First-principles data

* BaIn2Te4 in Cccm, No. 66: r2SCAN meta-GGA calculated band gap 1.3 eV
* S12Sc4Sn3 in P2/m, No. 10: HSE06 hybrid DFT calculated band gap 1.8 eV
* CuSiB6 in R-3m: r2SCAN+rVV10 calculated band gap 0.8 eV
* Al2Si3O8F2 in Cm: DD-r2SCANH calculated band gap 10.9 eV
* O7Ta2Th in C2/m, No. 12: r2SCAN meta-GGA calculated band gap 3.2 eV
* PtS2 in P2_1/c, No. 14: r2SCAN+D4 calculated band gap 1.4 eV [experiment: PtS2 (P-3m1): band gap = 0.95 eV]
* Ag4F4K in Cmmm, No. 65: r2SCAN meta-GGA calculated band gap 0.0 eV
* F6KTa in Fm-3m, No. 225: HSE06 hybrid DFT calculated band gap 8.8 eV
* Ni2SnY2 in P4/mbm, No. 127: r2SCAN meta-GGA calculated band gap 0.0 eV
* AuTe2Y in C2/m, No. 12: HSE06 hybrid DFT calculated band gap 1.5 eV
* CI2Lu2 in P3m1, No. 156: HSE06 hybrid DFT calculated band gap 1.1 eV
* scheelite-type LuO4V: GW (G0W0@r2SCAN) calculated band gap 4.5 eV [experiment: LuO4V (I41/amd): band gap = 3.76 eV (optical absorption)]
* Li3S4V in P-43m, No. 215: r2SCAN meta-GGA calculated band gap 2.2 eV
* Sr3Zn2Sn2N6 in R-3m: r2SCAN+rVV10 calculated band gap 0.9 eV
* CrH8Zr in I-4, No. 82: HSE06 hybrid DFT calculated band gap 1.8 eV
* F4MnRb in P4/mmm, No. 123: r2SCAN+U calculated band gap 1.2 eV
* NaTlTe2 in I4/mcm: HSEsol calculated band gap 0.2 eV
* Cl6In2Si in Fm-3m, No. 225: r2SCAN+rVV10 calculated band gap 2.3 eV
* UMnCN in Pnma: HSE06 hybrid DFT calculated band gap 0.0 eV
* SrTiF6 in R3: PBE0 calculated band gap 8.1 eV
* β-FeMoO4 in C2/m: r2SCAN+U calculated band gap 1.8 eV
* LiBaF3 in P63/mmc: r2SCAN meta-GGA calculated band gap 7.7 eV [experiment: LiBaF3 (Pm-3m): band gap = 9.8 eV]
* CsCu2I3 in Cmcm, No. 63: DFT (PBE) calculated band gap 2.1 eV
* Li3O8Ti2V2 in C2/m, No. 12: r2SCAN meta-GGA calculated band gap 0.4 eV
* KPZn in P6_3/mmc, No. 194, start: r²SCAN: GW (G0W0@r2SCAN) calculated band gap 1.9 eV
* C6Eu2S in P-3m1, No. 164: r2SCAN meta-GGA calculated band gap 0.0 eV
* CdP2Sr2 in Cmc2_1, No. 36: HSE06 hybrid DFT calculated band gap 1.6 eV
* LaO2 in C2/m, No. 12: HSE06 hybrid DFT calculated band gap 4.2 eV
* K2PtS2 in Immm: HSEsol calculated band gap 2.4 eV
* K2Pt3Si2S8 in C2/m: HSE06 hybrid DFT calculated band gap 2.8 eV
* BiLaS3 in Pnma, No. 62: HSE06+D3 calculated band gap 2.4 eV
* CoAs2O4 in P21: r2SCAN+U calculated band gap 3.4 eV